Computed values

DFT-HSE06 predicts that the (010) face of hafnium zirconate (No. 11) (film thickness 3.6 Å) has a theoretical smallest direct gap of 5.368 eV. HSE06+D3(BJ) predicts that the (11-20) surface of ZnHgSTe (P3m1) (4.3 Å film) has a theoretical smallest direct gap of 2.931 eV. DFT-PBE predicts that the (110) face of Fe-Ni-Zn-Sn compound FeNiZnSn (No. 99) (film thickness 8.6 Å) has a work function of 4.35 eV. rev-vdW-DF2 gives BiSb3Se2S4 (No. 6) an energy of mixing from BiSb3Se6 and BiSb3S6 in the Cm structure of -6.612 meV/atom. PBE+D3 predicts that the sodium lithium selenide Na3Li5Se4 (No. 215) (remark: doubtful: it includes the strain energy of another functional's geometry) has a formation energy of -1.18 eV/atom. DFT-PBEsol predicts that the (11-20) face of Li4Cl3Br (No. 166) (film thickness 7.4 Å) has an ionization energy of 6.24 eV. DFT-r2SCAN gives the (100) face of orthorhombic palladium diselenide (No. 61) (film thickness 9.5 Å) a density of states within about 0.2 eV of the Fermi level of 0.394 states/eV per atom. CHGNet 0.3.0 (machine-learned potential) gives the (10-10) face of delafossite CoPdO2 (No. 166) (film thickness 5.0 Å) a surface energy of 0.74 J/m2. DFT-PBE predicts that the (110) face of SiCO4 (No. 20) (film thickness 4.5 Å) has an ionization energy of 8.54 eV. DFT-r2SCAN gives Mg4HfTiO8 (P2221) a lattice constant a of 6.042 Å, a lattice constant b of 6.073 Å and a lattice constant c of 8.500 Å. Experiment gives Ga2AlN3 (alloy, P63mc) a band gap of 4.09 eV (film, photoluminescence peak). revPBE gives the (010) surface of Ga2AlN3 (Imm2) (19.1 Å film) a theoretical band gap of 2.09 eV. DFT-PBEsol predicts that the (100) surface of TaTiRu2 (Pmma) (6.6 Å film) has a surface energy of 2.55 J/m2. DFT (LDA) gives the magnesium cadmium sulfide MgCd3S4 (No. 221) a volume of 18.6 Å³/atom. When AlPO4 (phase not stated) is measured, the formation enthalpy is -1733.8 kJ/mol (single crystal, 298 K). SevenNet-l3i5 (machine-learned potential) predicts that aluminum orthophosphate (No. 4) has a formation energy of -2.66 eV/atom. DFT-PBEsol predicts that a neutral Gd vacancy in GdS (Fm-3m) (32-atom cell) (remark: not the ground state) has a mean outward shift of the defect site's first shell of neighbours of -0.011 Å and a largest shift of a host atom of 0.011 Å. DFT-PBEsol gives a neutral iron-on-ruthenium antisite (FeRu) in L21 SnFeRu2 (32-atom simulation cell, with respect to the elemental phases) a formation energy of 0.10 eV. DFT-PBEsol predicts that AlIn3AsSb3 (R3m) has a volume of 31.5 Å³/atom. DFT-PBE predicts that a neutral vacant nitrogen site (VN) (next to 3 Sc and 3 Y) in yttrium scandium aluminum nitride YScAlN3 (No. 156) (24 atoms per supercell) (remark: doubtful) has a net spin moment of the cell of 0.118 μB and a largest spin moment on one atom of 0.007 μB. optB88-vdW predicts that a substitutional hafnium impurity at the yttrium site (HfY) in yttrium hexaboride (No. 221) (substitution level 1/8) (remark: doubtful: it includes the strain energy of another functional's geometry) has a substitution energy of 2.83 eV. r2SCAN+D3(BJ) predicts that a neutral vacant sodium site (VNa) in sodium tetrahydroborate (No. 137) (24 atoms per supercell) has a net spin moment of the cell of 1 μB and a largest spin moment on one atom of 0.076 μB. In experiments on undoped AlSb (F-43m), the band gap is 1.6 eV. DFT-PBEsol gives a neutral antimony-on-aluminum antisite (SbAl) in aluminium antimonide (No. 216) (32 atoms per supercell) a theoretical widest gap near the Fermi level of 0.389 eV and a theoretical gap between filled and empty levels of 0.389 eV. DFT-PBE predicts that a sheet of Sb2Te3 has a lattice constant a of 4.309 Å and a height between the outermost atoms of 7.423 Å. DFT (LDA) gives a neutral Se vacancy in MoVS2Se2 (P-6m2) (24-atom cell, from the pure elements) (remark: doubtful: it includes the strain energy of another functional's geometry) a formation energy of 2.90 eV. DFT-PBE gives the ruthenium nickel germanide RuNiGe4 (No. 166) a density of states within about 0.2 eV of the Fermi level of 0.479 states/eV per atom.